* P-aurous bromide, uniaxial strain ε = -4.5% along [100]: vdW-DF-cx atomic volume 27.4 Å³/atom [experiment: unstrained AuBr (P42/ncm): volume = 28.02 Å³/atom (diffraction)]
* B-type yttrium sesquioxide: GGA-PBE d_min(Y–any atom) 2.202 Å
* SnSi₅C₆ (Pm): HSE calculated minimum direct band gap 1.980 eV
* ordered Hf₀.₅Zr₀.₅O₂ (P2₁/m): LDA (remark: doubtful) harmonic mean of the directional hole effective masses 1.849 mₑ
* W4Se7Te (Cm), +1.6% uniaxial strain along [010], other dimensions held: LDA calculated bandgap 0.79 eV
* CrSbO4 (Cmcm): GGA-PBEsol (remark: not the ground state) atomic volume 12.0 Å³/atom
* Ga₄In₄SSe₇ (P3m1), P = 2 GPa: HSE06@PBE calculated minimum direct band gap 1.153 eV
* MnVRbO₆ (Imma): LDA ΔEf -2.04 eV per atom